Calculated properties

crystal  space group  functional  result  observed
BaNiN3  C2/m, no. 12  HSE06 hybrid DFT  theoretical direct band gap 1.86 eV; theoretical E_gap with SO coupling 1.67 eV  -
Ag3InHfTe4  P-43m, no. 215  HSE06 hybrid DFT  theoretical direct band gap 2.07 eV; theoretical E_gap with SO coupling 2.04 eV; theoretical direct band gap with SOC 2.04 eV  -
Tl3La3ZrS8  R-3m, no. 166  HSE06 hybrid DFT  theoretical direct band gap 1.92 eV; theoretical E_gap with SO coupling 1.89 eV; theoretical direct band gap with SOC 1.89 eV  -
Cs2NpPu2S6  C2/m, no. 12  HSE06 hybrid DFT  theoretical direct band gap 1.95 eV  -
BaGd2O4  Fd-3m  HSE06 hybrid DFT  theoretical direct band gap 4.89 eV  -
chalcopyrite CuGaTe2  -  HSE06 hybrid DFT  theoretical direct band gap 1.39 eV; theoretical E_gap with SO coupling 1.14 eV; theoretical direct band gap with SOC 1.14 eV  band gap = 1.24 eV (chalcopyrite, direct), band gap = 1.23 eV (chalcopyrite)
LiVHP2O7  P-1, no. 2  r²SCAN+U  theoretical direct band gap 3.04 eV  -
Zn3WN4  I-42m, no. 121  HSE06 hybrid DFT  theoretical direct band gap 3.51 eV; theoretical E_gap with SO coupling 3.32 eV; theoretical direct band gap with SOC 3.44 eV  Zn3WN4 (Pmn21): band gap = 4.0 eV (powder, diffuse reflectance)